- IrRh₂Sc in P4/mmm: GGA-PBEsol volume per atom 14.6 Å3/atom
- Ga₅Ni₂RuTi₂ in P4/mmm: r²SCAN volume per atom 13.8 Å3/atom
- GeO₄Si in P2₁/c: r²SCAN volume per atom 8.5 Å3/atom
- antifluorite GeMg₂ in Fm-3m: DFT-LDA volume per atom 20.8 Å3/atom
- Co₂Fe₃Mn₆Ni in Cm, biaxially strained by +0.5% in the (001) plane: r²SCAN volume per atom 10.2 Å3/atom
- C₆H₆S₆ in P2₁/c, uniaxially strained by +0.8% along [010]: rVV10 volume per atom 13.4 Å3/atom; vs measured: unstrained C6H6S6 (P21/c): volume 14.51 Å³/atom (293 K, diffraction)
- AgCuZn4 in C2/m: BEEF-vdW (remark: doubtful: it relaxed to a cell whose proportions differ from the given one's by over 8%) volume per atom 15.2 Å3/atom
- MgPt₈ in I4/mmm: GFN1-xTB (tight binding) volume per atom 16.0 Å3/atom
- Al₃GaIn₆P₁₀ in Pm, biaxially strained by -1.5% in the (100) plane: GGA-PBEsol volume per atom 22.8 Å3/atom
- Cu₇Ti₂ in Fmmm: GGA-PBEsol volume per atom 12.5 Å3/atom
- Cd₃HgSe₄ in Pm, biaxially strained by -1.2% in the (100) plane: r²SCAN volume per atom 28.7 Å3/atom
- C7H3F2As in P21/m, at 2 GPa: r²SCAN+D3(BJ) (remark: doubtful: the cell isn't fully relaxed) volume per atom 11.5 Å3/atom
- Fe₂Ni₄S₃Se in Cm: PET-OMat-S (machine-learned potential) volume per atom 12.6 Å3/atom
- Ba₅Bi₄ in Cmce: r²SCAN volume per atom 43.5 Å3/atom
- UCo3 in R-3m, +3% biaxial strain in the (0001) plane: GGA-PBEsol volume per atom 13.1 Å3/atom
- CsRbBr2I4 in R-3m: GGA-PBEsol volume per atom 42.0 Å3/atom